{"compound": "WZ InP", "method": "HSE", "volume [Å³ per atom]": 25.7, "measured": "InP (F-43m): volume 25.27 Å³/atom (diffraction)"}
{"compound": "Cu2AlBSe4", "space_group": "I-4", "method": "HSEsol", "volume [Å³ per atom]": 18.8}
{"compound": "Hf2Zn2Sn", "space_group": "Cmmm", "method": "PET-OMat-S (machine-learned potential)", "volume [Å³ per atom]": 18.8}
{"compound": "ZnCd3SeTe3", "space_group": "R3m", "method": "r²SCAN", "volume [Å³ per atom]": 32.0}
{"compound": "Li2GeSe3", "space_group": "Cc", "method": "HISS", "volume [Å³ per atom]": 23.5}
{"compound": "V6IrCo", "space_group": "Pm-3", "method": "HISS", "volume [Å³ per atom]": 12.6}
{"compound": "BaCaPBr", "space_group": "R-3m", "method": "GGA-PBEsol", "volume [Å³ per atom]": 32.5}
{"compound": "MgHgS2", "space_group": "R3m", "method": "PBEsol+D3(BJ)", "volume [Å³ per atom]": 23.6}
{"compound": "Ti2PtPdGa2", "space_group": "P-6m2", "system": "pressure: 8 GPa", "method": "r²SCAN", "volume [Å³ per atom]": 14.5}
{"compound": "TiGe", "space_group": "P63/mmc", "method": "GGA-PBEsol", "volume [Å³ per atom]": 17.4}
{"compound": "Au2Ag8InSn", "space_group": "Cm", "method": "PET-OMat-S (machine-learned potential)", "volume [Å³ per atom]": 18.9}
{"compound": "FeNiSb", "space_group": "P-62m", "method": "HSE", "remark": "not the ground state", "volume [Å³ per atom]": 16.1}
{"compound": "ZnIn2SiO6", "space_group": "R3", "method": "r²SCAN", "volume [Å³ per atom]": 10.6}
{"compound": "CsSbN", "space_group": "C2/m", "method": "HSE", "remark": "doubtful: it relaxed to a cell whose proportions differ from the given one's by over 8%", "volume [Å³ per atom]": 40.9}
{"compound": "MgPd3Ag2", "space_group": "P-3m1", "method": "GGA-PBEsol", "volume [Å³ per atom]": 15.5}
{"compound": "Pt2Se3Te", "space_group": "P3m1", "system": "uniaxial [1-100] strain of -2%", "method": "optB88-vdW", "volume [Å³ per atom]": 23.1}